Calculated properties

compound, space group, case, functional, remark, result, experimental value
WSiC2, P3m1, "N substituting for C (next to 4 Si), 1 in 16", r²SCAN, -, lattice constant a 3.087 Å; lattice constant c 11.14 Å; mean distance from the doped site to its 4 nearest neighbours 1.932 Å; change in volume per atom -0.796 %, -
In, Im-3m, -, GGA-PBEsol, -, density of states within about 0.2 eV of the Fermi level 0.476 states/eV per atom; mean Fermi velocity 14.43 10⁵ m/s, -
ilmenite-type ZnGeO3, -, "neutral zinc antisite on the germanium site (ZnGe), 40 atoms per supercell", GGA-PBE, -, largest spin moment on one atom 0.194 μB, -
Bi2InSb3Te9, Cm, -, PET-OMAD-S+D3(BJ) (machine-learned potential), without LO-TO splitting, highest zone-center phonon 157 cm-1, -
hexagonal Ta2N, P-31m, -, GGA-PBE, -, density of states within about 0.4 eV of the Fermi level 0.369 states/eV per atom, -
In2SeS, Pm, "2D sheet, layer number N = 1", r2SCAN+D3(BJ), -, electron effective mass 0.23 m_e, -
Cd3ZnSe4, P-43m, -, HSE06@PBE, -, calculated band gap 1.43 eV, -
In4AlP2As3, R3m, "(11-20) surface, 6.4 Å film", r²SCAN, -, calculated band gap 0.85 eV, -
Ta3Co8Al, C2/m, -, GGA-PBE, -, formation energy -0.30 eV/atom, -
SnGeSb4Te8, P-1, "neutral antimony antisite on the tellurium site (SbTe) (site 1 of 4), 28 atoms per supercell, pure elements as reference", GGA-PBEsol, -, formation energy -0.18 eV, -
HfZrO4, I41/a, "tantalum on the hafnium site (TaHf), 1 in every 4 substituted", GGA-PBEsol, -, lattice constant a 5.051 Å; lattice constant c 10.28 Å; mean distance from the doped site to its 4 nearest neighbours 1.998 Å; change in volume per atom -0.168 %, -
NaLuS2, R-3m, "potassium on the sodium site (KNa), 1 in every 7 substituted", r²SCAN, -, lattice constant a 3.899 Å; lattice constant c 20.18 Å; mean distance from the doped site to its 6 nearest neighbours 2.988 Å; change in volume per atom 2.525 %, -
In2AlP2Sb, Imm2, "tin on the antimony site (SnSb), 1 in every 5 substituted", GGA-PBEsol, -, lattice constant a 4.097 Å; lattice constant b 4.246 Å; lattice constant c 18.21 Å; mean distance from the doped site to its 4 nearest neighbours 2.678 Å; change in volume per atom -0.094 %, -
GaSb, -, "(110) face, 13.2 Å thick", PBE+D3, -, ionization potential 4.50 eV, ionisation energy 4.91 eV ((110) face)
CoPdNi, I4mm, "(100) face, 6.6 Å thick", GGA-PBE, -, mean distance to the nearest neighbour 2.444 Å; distance between the film's outermost nuclei 5.294 Å; shortest distance between two atoms 2.356 Å, -
SrCaO2, P-6m2, "(11-20) face, 5.1 Å thick", GGA-PBEsol, -, calculated smallest direct gap 0.900 eV, -